DFT results

1. CsRbK2Zn2O4 (Amm2): DFT (r2SCAN) highest zone-center phonon frequency of the computed cell 778.4 1/cm, enthalpy of mixing ΔH_mix from the I4mm end members RbKZnO2 and CsKZnO2 3.445 meV/atom
2. PdAlTe4 (No. 12), -1.6% (001) biaxial strain: DFT (r2SCAN) maximum first-shell bond length around tellurium 2.781 angstrom
3. Sc3Zn4Si2 (P-62m): HSE12s electronic density of states near the Fermi level (within about 0.2 eV) 0.306 states/eV per atom
4. KScS2 (No. 166): r2SCAN+D3(BJ)-ATM average volume per atom 22.7 Å3/atom [lab value: volume 22.76 Å³/atom (292 K, diffraction)]
5. HfZnCuAl (No. 216): MACE-MPA-0 (machine-learned potential) VRH shear modulus G 33.82 GPa, isotropic Young's modulus in the Voigt–Reuss–Hill (VRH) scheme 92.50 GPa, C11 137.7 GPa, C12 105.8 GPa, C44 55.63 GPa, Hill-averaged Poisson ratio 0.368
6. PtV2Si2 (No. 127), in the unit cell of PtNi2Si2: hybrid DFT (HSE06) electronic density of states near the Fermi level (within about 0.2 eV) 0.318 states/eV per atom
7. Cd2HgZn3S6 (P3m1), -1% biaxial strain in the (10-10) plane: OFR2 calculated E_g 0.92 eV
8. ordered Fe2Ga2Si0.5Ge0.5 (No. 12): optB86b-vdW (remark: not the ground state) electronic density of states near the Fermi level (within about 0.4 eV) 0.822 states/eV per atom, electron spin polarization in an energy window around E_F -58.32 %, maximum local spin moment 1.585 μB